Compound, Space group, Functional, Result, measured
Rb2ZrSe3, "Cmcm, no. 63", DFT-HSE06, computed minimum direct band gap 2.06 eV, -
Ba3HgTe2F4, "I-4m2, no. 119", rev-vdW-DF2, computed minimum direct band gap 1.25 eV, -
GaAlSeS2, "Imm2, no. 44", HSE06+D3, computed minimum direct band gap 3.67 eV; ρ 3.41 g/cm^3; E_compound − E_competing phases 72 meV atom⁻¹, -
Mg5TaO3N3, Cm, DFT-HSE06, computed minimum direct band gap 2.21 eV; computed E_gap with SO coupling 2.13 eV, -
K2In3, "I4/mmm, no. 139", DFT-HSE06, computed minimum direct band gap 0.74 eV, -
CuAuAl2Te4, "I-42m, no. 121", DFT-r2SCAN, computed minimum direct band gap 0.81 eV, -
Li2ZrF6, "C2/c, no. 15", DFT-HSE06, computed minimum direct band gap 7.95 eV, -
BaNbO2N, "P4mm, no. 99", DFT-HSE06, computed minimum direct band gap 3.07 eV, -
BaSr2SiO5, "I4/mcm, no. 140", DFT-HSE06, computed minimum direct band gap 5.43 eV, -
RbTaB6O12, "R3, no. 146", DFT-HSE06, computed minimum direct band gap 6.50 eV, -
MgBeCl4, "Cmcm, no. 63", DFT-HSE06, computed minimum direct band gap 5.90 eV; ρ 2.28 g/cm^3, -
Cs2NaSbF6, "Fm-3m, no. 225", DFT-HSE06, computed minimum direct band gap 5.71 eV, -
K3MoN3, C2/m, DFT-r2SCAN, computed minimum direct band gap 1.65 eV, -
BaSr4CaO6, "Pmmm, no. 47", DFT-HSE06, computed minimum direct band gap 4.02 eV; ρ 4.99 g/cm^3; E_compound − E_competing phases 43 meV atom⁻¹, -
jadeite-type NaAlGe2O6, -, DFT-HSE06, computed minimum direct band gap 5.61 eV, -
Li5BiSe4, "Immm, no. 71", DFT-HSE06, computed minimum direct band gap 2.29 eV, -
BiTeI, "Pnma, no. 62", DFT-HSE06, computed minimum direct band gap 1.77 eV, BiTeI (P-3m1): band gap 0.38 eV
Ba2OBr2, "Ibam, no. 72", DFT-HSE06, computed minimum direct band gap 4.59 eV, -
K3VO(CO3)(O2)2, Cm, DFT-HSE06, computed minimum direct band gap 4.24 eV, -
ZnS3, "Fdd2, no. 43", DFT-r2SCAN, computed minimum direct band gap 1.59 eV, -
Na3HTe, "P63/mmc, no. 194", DFT-HSE06, computed minimum direct band gap 3.47 eV, -
InPS4, Cmcm, DFT-HSE06, computed minimum direct band gap 2.27 eV, InPS4 (I-4): band gap 3.44 eV
KLiBe2F6, "P1, no. 1", r2SCAN+rVV10, computed minimum direct band gap 8.48 eV, -
CuHS, "P21, no. 4", DFT-HSE06, computed minimum direct band gap 2.77 eV, -